ZB gallium arsenide; GW (G₀W₀@PBE); calculated E_g 0.62 eV [lab value: band gap = 1.35 eV (cubic)]
cubic indium arsenide [F-43m], under uniaxial strain of +1% in the [111] direction; DFT-PBEsol; calculated E_g 0.00 eV [lab value: InAs (F-43m): band gap = 0.42 eV (at 2 K, by photoluminescence, on a single crystal)]
ordered Sc₀.₅In₀.₅N [P3m1], (0001)-plane biaxial strain: -0.75%; GW (G₀W₀@PBE); calculated E_g 2.17 eV
K5AgSe3 [P-62m]; DFT-HSE06; calculated E_g 1.90 eV
chalcopyrite AgGaSe2 [I-42d]; PW91; calculated E_g 0.30 eV [lab value: band gap = 1.76 eV (powder, room-temperature reflectance)]
PbSnTe₂ [R-3m]; PBEsol+SOC (remark: doubtful: the gap is so narrow that the bands may be crossed or inverted); calculated E_g 0.13 eV
ordered Ge₀.₅Si₀.₅O₂ [Cmmm], (001)-plane biaxial strain: +3%; GW (G₀W₀@PBEsol); calculated E_g 5.13 eV
PtNiGeSi [Pm], at 5 GPa; DFT (LDA); calculated E_g 0.00 eV
ordered In₀.₂₅Ga₀.₅Al₀.₂₅P [P-4m2], under uniaxial strain of +4.5% in the [001] direction; GW (G₀W₀@PBEsol); calculated E_g 1.85 eV
Li₂NbBiO₆ [R-3]; GLLB-SC; calculated E_g 3.11 eV
LiF2H [R-3m], -2% biaxial strain in the (0001) plane; DFT-PBE; calculated E_g 8.21 eV
Sn₂Sb₂Se₅ [Cm], under uniaxial strain of -2% in the [100] direction; DFT-PBE; calculated E_g 0.00 eV